Q: What does optB86b-vdW give for NH4Cl [P-43m]?
A: The elastic stiffness constant C33 is 47.8 GPa, the elastic stiffness constant C44 is 15.2 GPa and the elastic stiffness constant C66 is 15.2 GPa.

Q: What does HSEsol give for delafossite copper indium oxide?
A: The highest zone-center phonon frequency with LO-TO splitting is 744 1/cm.

Task: estimate the BLYP result for PdCrO2 [R-3m].
Answer: elastic stiffness constant C33 423 GPa, elastic stiffness constant C44 49.6 GPa and elastic stiffness constant C66 61.6 GPa

Task: estimate the DFT-r2SCAN result for sulvanite Cu3VS4 [P-43m].
Answer: calculated direct band gap 1.53 eV

Task: estimate the DFT-HSE06 result for tetragonal thallium monoselenide [I4/mcm, #140].
Answer: a-axis lattice constant 8.194 angstrom and c-axis lattice parameter 7.074 angstrom
Measurements on it find a = 8.02, c = 7 Å (TlSe type, normal conditions).

Task: estimate the vdW-DF-cx result for Fe2P-type Pt₂Ge.
Answer: formation energy from the elements -0.36 eV per atom

Q: What does DFT-PBEsol give for palmierite-type barium orthovanadate?
A: The volume is 15.5 Å³/atom.
Measurements on Ba3V2O8 (R-3m) find a volume of 15.79 Å³/atom (diffraction).

Q: What does DFT-PBEsol give for sodium nitrite (NaNO₂) [Imm2, #44]?
A: The volume is 13.3 Å³/atom.
In experiments on NaNO2 (Imm2), the volume is 13.00 Å³/atom (30 K, diffraction).

Task: estimate the DFT-PBE result for cubic caesium lead chloride.
Answer: polycrystalline shear modulus G 9.32 GPa, aggregate Young's modulus 24.5 GPa, ν_iso 0.312, elastic stiffness constant C11 48.8 GPa, elastic stiffness constant C12 8.1 GPa and elastic stiffness constant C13 8.1 GPa
Measurements on CsPbCl3 (Pm-3m) find a shear modulus of 5.67 GPa (cubic perovskite, single crystal, 323 K, isotropic Hill average from single-crystal elastic constants, ultrasonic pulse) and a Poisson's ratio of 0.373 (cubic perovskite, single crystal, 323 K, isotropic Hill average from single-crystal elastic constants, ultrasonic pulse).

Q: What does vdW-DF2 give for pyrochlore yttrium dititanate?
A: The volume is 12.4 Å³/atom.
In the lab, it shows a volume of 11.70 Å³/atom (293 K, diffraction).

Q: What does r2SCANh give for gallium bromide (GaBr₃) [P2₁/c, #14]?
A: The formation energy from the elements is -0.98 eV per atom.
Experiment gives GaBr3 (phase not stated) a formation enthalpy of -92.4 kcal/mol (298 K).

Task: estimate the DFT-PBEsol result for scheelite-type barium molybdate(VI) [I4₁/a, #88].
Answer: a-axis lattice constant 5.574 angstrom and c-axis lattice parameter 12.637 angstrom
In experiments on it, a = 5.572, c = 12.8 Å (tetragonal, ball-milled 5 h at 500 rpm, 24 nm crystallites, powder XRD).

Task: estimate the r2SCAN+D4 result for half-Heusler HfCoSb [F-43m].
Answer: volume 18.1 Å³/atom

Q: What does G0W0@r2SCAN, plus r2SCAN's shift by spin-orbit coupling give for Tl₄Ta₂S₁₁ [P1̄, #2] (r2SCAN+rVV10 optimized structure)?
A: The calculated bandgap energy is 2.39 eV.

Q: What does r2SCAN+rVV10 give for γ-titanium monoaluminide [P4/mmm, #123] (remark: in its own antiferromagnetic order)?
A: The magnetic moment per atom is 0.00 μB/atom.

Task: estimate the optB88-vdW result for zirconium silicon sulfide (ZrSiS) [P4/nmm, #129] (remark: without LO-TO splitting).
Answer: highest-frequency Γ mode without LO–TO splitting 335 1/cm
In experiments on ZrSiS (P4/nmm), the highest zone-centre phonon is 347 cm⁻¹ (tetragonal PbFCl-type, single crystal, 300 K, Raman spectroscopy).